Cu3S2Se [P3m1] (under 3 GPa) was studied in DFT (PBE), where its density of electronic states g(E) within roughly 0.2 eV on either side of the Fermi level equals 0.772 states/eV per atom.
2H-Ge (-0.75% biaxial strain parallel to (0001)) was studied in DFT (PBEsol), where its mean atomic volume equals 22.7 A^3/atom. Experiment gives unstrained Ge (Fd-3m) a volume of 22.63 Å³/atom (298 K, diffraction).
Within r2SCAN meta-GGA, Pb2HfSnO6 [P4/mmm] (under 5 GPa) is found to have an electron effective mass of 0.29 m_0.
HfMoN2 [P-6m2] was studied in DFT (PBE), where its formation energy equals -0.84 eV atom⁻¹.
Within SevenNet-l3i5 (machine-learned potential), Ni2TlSe2 [I4/mmm] is found to have a mean atomic volume of 20.2 A^3/atom. Measurements on it find a volume of 20.28 Å³/atom (diffraction).
ordered Mg0.5Cd0.25Zn0.25Se [P4/mmm] (-1.5% biaxial strain parallel to (110)) was studied in SevenNet-0 (machine-learned potential), where its strain energy equals 3.563 meV atom⁻¹ and its ⟨σ∥⟩ (tension positive) equals -1.792 GPa.
wurtzite AlSb [P6_3mc] (+1% biaxial strain parallel to (11-20)) was studied in GW (G₀W₀@PBEsol), where its calculated energy band gap equals 1.46 eV. In experiments on unstrained AlSb (F-43m), the band gap is 1.6 eV.
Within PBE+U, Tl2VO3 [Pnma] is found to have a net magnetization of 0.17 Bohr magnetons per atom.